Simulation summary

Hf3Ru4Ge4 (space group Immm) (on the lattice of Hf3Ni4Ge4) was studied in r2SCAN meta-GGA, where its mean density of states in a window of roughly ±0.4 eV centred on EF equals 0.518 states/eV per atom.
Hf2CN (space group #25) was studied in r2SCAN-L, where its mean density of states in a window of roughly ±0.4 eV centred on EF equals 0.199 states/eV per atom.
Within optB88-vdW, GeSiC2 (space group P3m1) is found to have a mean density of states in a window of roughly ±0.4 eV centred on EF of 0.161 states/eV per atom.
As (space group #221) was studied in rev-vdW-DF2, where its mean density of states in a window of roughly ±0.4 eV centred on EF equals 0.340 states/eV per atom, its shear modulus (VRH average) equals 28.14 GPa, its Hill-averaged Young's modulus equals 75.60 GPa and its Hill-averaged Poisson ratio equals 0.343. Measurements on As (R-3m) find a Young's modulus of 39 GPa.
CdPbCu4O6 (space group #25) was studied in r2SCAN+D3(BJ), where its mean density of states in a window of roughly ±0.4 eV centred on EF equals 0.306 states/eV per atom.
MnB2 (space group #191) was studied in MS0, where its mean density of states in a window of roughly ±0.4 eV centred on EF equals 0.155 states/eV per atom and its highest spin moment of any atom equals 2.951 Bohr magnetons. Measurements on it find an ordered moment of 2.6 μB (powder, for Mn, neutron diffraction).
Within HSE06+D3(BJ), TiMo3S6Te2 (space group #156) (in the ZrMo3S6Te2 lattice) is found to have a mean density of states in a window of roughly ±0.4 eV centred on EF of 0.151 states/eV per atom.
Within DFT (PBEsol), Au5Co (space group #65) (ferromagnetic (001) planes stacked antiferromagnetically) is found to have a mean density of states in a window of roughly ±0.4 eV centred on EF of 0.868 states/eV per atom, a highest spin moment of any atom of 1.778 Bohr magnetons and an energy difference ΔE relative to the calculation started from ferromagnetic (FM) order of -7.78 meV per Co atom.
SrLaO4 (space group #12) (C2/m ordered phase, 54% dissimilar pairs) was studied in HSE06 hybrid DFT, where its mean density of states in a window of roughly ±0.4 eV centred on EF equals 0.636 states/eV per atom.
Al2P4N3As3 (space group #38) (in the Al2B4N3As3 lattice) was studied in rVV10, where its mean density of states in a window of roughly ±0.4 eV centred on EF equals 0.312 states/eV per atom.
Within v2-sregTM, NbPt3S8 (space group #164) is found to have a mean density of states in a window of roughly ±0.4 eV centred on EF of 0.189 states/eV per atom.
Within r2SCAN meta-GGA, Mg3CdSn2Se6 (space group #99) is found to have a mean density of states in a window of roughly ±0.4 eV centred on EF of 0.075 states/eV per atom.